Calculated properties

Q: What does hybrid DFT (HSE06) give for a (001)-oriented film of BaAuGa₂ intermetallic (about 14 Å thick (on the ordered crystal's own axes), with Cd for the outermost Ga)?
A: The theoretical E_gap is 0.00 eV.

Task: estimate the hybrid DFT (HSE06) result for the (10-11) face of VCu₂ intermetallic in P6/mmm (10.0 Å film).
Answer: theoretical E_gap 0.00 eV

Task: estimate the HSE12s result for MnFe₇ intermetallic in Cmmm.
Answer: theoretical E_gap 0.00 eV

Q: What does DFT (LDA) give for the (110) face of tin(II) sulfide (SnS) in I4/m (11.8 Å film)?
A: The theoretical E_gap is 1.27 eV.
Experiment gives bulk SnS (alpha-SnS, orthorhombic Pnma) a band gap of 1.05 eV.

Task: estimate the hybrid DFT (HSE06) result for the (10-10) face of kotulskite (palladium monotelluride) in P6₃/mmc (7.2 Å film).
Answer: theoretical E_gap 0.00 eV
As measured, bulk PdTe (NiAs type, P63/mmc) has a band gap of 0 eV (a metal, no gap).

Q: What does HISS give for an isolated sheet of TeSe₂ in R-3m (5 layers)?
A: The theoretical E_gap is 0.75 eV.

Task: estimate the hybrid DFT (HSE06) result for yttrium sesquitelluride (Y₂Te₃) in Fddd.
Answer: theoretical E_gap 1.26 eV

Q: What does HSEsol give for Mg2Cd4Se3S2Te in Cm?
A: The theoretical E_gap is 1.74 eV.

Q: What does hybrid DFT (HSE06) give for the (100) face of RhAu₃Cu₄ intermetallic in C2/m (10.0 Å film)?
A: The theoretical E_gap is 0.00 eV.

Task: estimate the optB86b-vdW result for TaSi₂C₃ in Cmc2₁.
Answer: theoretical E_gap 0.00 eV

Task: estimate the hybrid DFT (HSE06) result for the (11-20) face of Li₂NbVSe₄ (lithium niobium vanadium selenide) in P-6m2 (5.1 Å film).
Answer: theoretical E_gap 0.18 eV

Q: What does HSE06+D3(BJ) give for an isolated sheet of Ni₂Se₃S in C2/m (2 layers)?
A: The theoretical E_gap is 0.00 eV.

Task: estimate the DFT-PBEsol result for a (11-20)-oriented Zr₃TaC₂N₂ surface in R-3m (8.0 Å film).
Answer: theoretical E_gap 0.00 eV

Task: estimate the r2SCAN+rVV10 result for an isolated sheet of Y₂CI₂ in P-3m1 (2 layers).
Answer: theoretical E_gap 0.78 eV

Q: What does hybrid DFT (HSE06) give for the (010) face of Be₂HgZnSe₄ (beryllium mercury zinc selenide) in Cm (9.7 Å film)?
A: The theoretical E_gap is 2.57 eV.

Q: What does hybrid DFT (HSE06) give for HgZnTe₂ (mercury zinc telluride) in P3m1?
A: The theoretical E_gap is 0.84 eV.

Q: What does hybrid DFT (HSE06) give for a (100)-oriented CsO₂Cl surface in Cmcm (6.5 Å film)?
A: The theoretical E_gap is 4.34 eV.

Q: What does HSE06+D3(BJ) give for SnP in R-3m?
A: The theoretical E_gap is 0.24 eV.

Task: estimate the HSE12 result for the (100) face of lutetium scandium oxide (LuScO₃) in Pnma (11.3 Å film).
Answer: theoretical E_gap 5.06 eV

Q: What does GW (G0W0 from PBE) give for Be₂ZnHgS₄ (beryllium zinc mercury sulfide) in Pm?
A: The theoretical E_gap is 2.73 eV.

Q: What does HISS+SOC give for the (110) surface of ZrIrCoZn in F-43m (10.8 Å film)?
A: The theoretical E_gap is 0.00 eV.

Task: estimate the HISS result for a (010)-oriented film of Sc₃Ta₂NbC₆ (scandium tantalum niobium carbide) (about 14 Å thick ({11-20} on the underlying hexagonal axes)).
Answer: theoretical E_gap 0.00 eV

Task: estimate the HSEsol result for the (11-20) face of La₄In₃ intermetallic in R-3 (14.6 Å film).
Answer: theoretical E_gap 0.00 eV

Task: estimate the rVV10 result for Ba₂Cu₂O₃ (barium copper oxide) in C2/m.
Answer: theoretical E_gap 1.69 eV